First-principles data

* PtCoFeTi (#99): PBE E_f -0.35 eV/atom
* Al3YLa2O9 (#65): LDA (remark: doubtful: it includes the strain energy of another functional's geometry) E_f -3.65 eV/atom
* rutile-type TeO2: PBE Voigt–Reuss–Hill shear modulus 49.42 GPa, polycrystalline Young's modulus (Hill) 133.2 GPa, elastic tensor component C11 168.6 GPa, elastic tensor component C12 130.2 GPa, elastic tensor component C13 119.0 GPa, elastic tensor component C33 247.5 GPa [observed: TeO2 (P41212): Young's modulus = 45 GPa; TeO2 (tetragonal, P41212): shear modulus = 18.99 GPa (298 K, Hill average from single-crystal constants, ultrasonic pulse)]
* ZrAs (#216): PET-OMat-S (machine-learned potential) E_f -0.44 eV/atom
* AlCuCl2Br2 (#8): PET-OMAD-S+D3(BJ) (machine-learned potential) average volume per atom 21.2 Å³ per atom
* CuO (#131), under biaxial strain of -4.5% in the (001) plane, other dimensions fixed: PBE (remark: doubtful) E_strain 50.23 meV/atom, half-trace of the in-plane stress tensor (compression negative) -15.62 GPa
* Ta2NbC3 (C2/c): PET-OMat-S (machine-learned potential) average volume per atom 11.3 Å³ per atom
* ZrN (P63/mmc), -1.6% biaxial strain in the (0001) plane: PBEsol lowest optical phonon frequency at Γ (imaginary shown as negative) 187.5 cm^-1
* zincblende MgSe: PBE ΔE relative to the B1 phase -14.56 meV/atom
* TaAlO4 (#12): PET-MAD-S 1.6 (machine-learned potential) average volume per atom 11.7 Å³ per atom [observed: volume = 11.73 Å³/atom (diffraction)]
* PtCo2Fe (#8): SevenNet-l3i5 (machine-learned potential) average volume per atom 12.3 Å³ per atom
* Heusler InNi2Mg, under biaxial strain of +1.5% in the (001) plane: AM05 electronic DOS g(EF) 0.581 states/eV per atom, Fermi velocity averaged over the Fermi surface 5.929 10⁵ m/s, E_strain 1.535 meV/atom, half-trace of the in-plane stress tensor (compression negative) 1.288 GPa
* ZrHfSe4 (#164): LDA lowest optical phonon frequency at Γ (imaginary shown as negative) 27.06 cm^-1
* TiHf3O8 (#38): PET-OMat-S (machine-learned potential) average volume per atom 11.0 Å³ per atom
* cubic NbSrO3: PET-MAD-S 1.6 (machine-learned potential) bulk elastic modulus 180 GPa
* Au2Ge (P63/mmc), on the lattice of Au2In: PBEsol density of electronic states g(E) within roughly 0.2 eV on either side of the Fermi level 0.308 states/eV per atom
* Ga2AlNP2 (Imm2): PBEsol E_f -0.45 eV/atom
* α-Sn (Fd-3m): MS2 average volume per atom 34.6 Å³ per atom [observed: volume = 34.19 Å³/atom (diffraction)]
* HfZr2RuN2 (Amm2): PBE calculated bandgap 0.00 eV
* MgGa2Sb2 (R-3m): PBE lowest optical phonon frequency at Γ (imaginary shown as negative) 53.08 cm^-1
* Ni3ISn2N (#160): vdW-DF-cx (remark: doubtful: it includes the strain energy of another functional's geometry) E_f -0.02 eV/atom
* GaAl2LuO6 (#146): PBE+D3(BJ) effective mass of electrons 0.36 m₀
* AlNbHfC (#164), lattice parameters set to TiNbAlC values: LDA calculated bandgap 0.00 eV
* Cu3Ni2 (#12), under biaxial strain of -0.75% in the (100) plane: PBE E_strain 0.829 meV/atom, half-trace of the in-plane stress tensor (compression negative) -1.969 GPa